ordered Cd₀.₈₇₅Zn₀.₁₂₅S [No. 156]; DFT-PBEsol; theoretical energy band gap: 1.1 eV
tantalum disilicide (TaSi₂) [No. 63]; DFT (LDA); volume: 15 A^3/atom [measured: TaSi2 (P6422): volume = 14.47 Å³/atom (diffraction)]
cesium hexafluoroosmate(V) (CsOsF₆) [No. 166], shear strain of +3.6% between the [11̄00] and [112̄0] directions; PBEsol+SOC; largest local magnetic moment (spin contribution): 2.024 μB; highest atom-resolved orbital moment m_L in absolute value: 0.146 μB
MgAl4As4Se [R3m]; hybrid DFT (HSE06); theoretical energy band gap: 2.0 eV
Heusler TaRu₂Al; DFT-PBEsol; wavenumber of the lowest-lying optical phonon at the Brillouin zone centre (negative if imaginary): 175.2 cm⁻¹
LaAgSi [I41md], +2.4% biaxial strain in the (001) plane; mBEEF; volume: 24 A^3/atom
In3AlP3Sb [Pmm2]; SCAN (remark: doubtful: it includes the strain energy of another functional's geometry); E_form: -0.3 eV atom⁻¹
Na₃VO₈ [No. 121]; hybrid DFT (HSE06); theoretical energy band gap: 3.0 eV
KRbLaYTe2S2 [P2/m]; hybrid DFT (HSE06) (remark: doubtful: the cell and its end members may not have kept one structure); mixing enthalpy with respect to P2/m KRbLaYTe₄ and P2/m KRbLaYS₄: 40.33 meV/atom
AgCuTl₂S₄ [No. 121], +3.6% biaxial (001) strain at constant perpendicular cell length; DFT-PBEsol; E_strain: 22.88 meV/atom; average in-plane stress (tensile positive): 4.020 GPa
ordered SnS₀.₅Te₀.₅ [No. 166], at 2 gigapascals; DFT (LDA); volume: 26 A^3/atom
Sn₂Si₂CGe₃ [No. 38]; DFT (r2SCAN); longest Ge–neighbour distance in the first coordination sphere: 2.597 Å
calcium metatantalate (CaTa₂O₆) [No. 123]; r2SCAN+rVV10 (remark: doubtful); average electron effective mass: 0.43 m_e
Ni3Si [I4/mmm]; MACE-MPA-0 (machine-learned potential); volume: 11 A^3/atom
Sr₃AlO [No. 221]; SevenNet-0 (machine-learned potential); E_form: -1.2 eV atom⁻¹
ordered AlP₀.₅Sb₀.₅ [No. 31]; DFT (r2SCAN); wavenumber of the lowest-lying optical phonon at the Brillouin zone centre (negative if imaginary): 50.17 cm⁻¹; average lattice thermal conductivity at 300 K: 31.39 W/(m·K); Tr(κ_L)/3 at 300 K with zero isotopic mass variance: 31.97 W/(m·K)
In₂PbGeTe₂ [No. 8], +2% biaxial strain parallel to (001); r2SCAN+rVV10; volume: 35 A^3/atom
Ca₂MgTe₃ [No. 164]; SCAN; average electron effective mass: 0.40 m_e
CsZnSbBrCl₅ [No. 1]; DFT (r2SCAN); volume: 34 A^3/atom
W₄RhAl₅ [No. 83]; hybrid DFT (HSE06); electronic DOS in a window of about ±0.2 eV centered on the Fermi energy: 0.453 states/eV per atom
GeSn6C [P3m1]; DFT (LDA); E_form: 0.5 eV atom⁻¹
GdSiO [No. 12]; MACE-MPA-0 (machine-learned potential); volume: 18 A^3/atom
Ta₂VCo₃ [No. 166]; DFT-PBEsol; theoretical energy band gap: 0.0 eV
Mo4GaC2As [P-6m2], on the lattice of V4GaC2As; LAK; theoretical energy band gap: 0.0 eV
YPd₂Ge₂ [No. 139], +0.5% uniaxial deformation along [100]; TPSS; electronic DOS in a window of about ±0.2 eV centered on the Fermi energy: 0.506 states/eV per atom
InAl₃N₃As [No. 6]; DFT (r2SCAN); wavenumber of the lowest-lying optical phonon at the Brillouin zone centre (negative if imaginary): 85.21 cm⁻¹
Au4Cu2Ga [I4/mmm]; DFT-PBEsol; bulk elastic modulus: 131 GPa
FeAl [Cmcm]; DFT-PBEsol; volume: 12 A^3/atom [measured: FeAl (Pm-3m): volume = 12.32 Å³/atom (diffraction)]
hydrogen chloride (HCl) [No. 186]; DFT-PBEsol; density ρ: 1.453 g/cm3; average distance from each atom to its closest neighbor: 1.303 Å; lattice constant a: 4.169 Å; length of lattice vector c: 5.536 Å; average H-site bond length (4 nearest neighbors): 2.439 Å [measured: HCl (β, Fm-3m): density = 1.47 g/cm³ (107 K)]
ordered Na₀.₅Li₀.₅InTe₂ [No. 82], shear strain of +4.5% between the [001] and [100] directions; PBEsol+D3(BJ); theoretical E_g (direct): 1.357 eV
ordered Ba₀.₅Sr₀.₂₅Ca₀.₂₅S [No. 10], +2.25% uniaxial deformation along [100]; sX-LDA; theoretical energy band gap: 2.5 eV
CaTlSbI₄Br₂ [No. 5]; DFT-PBEsol; theoretical E_g (direct): 2.359 eV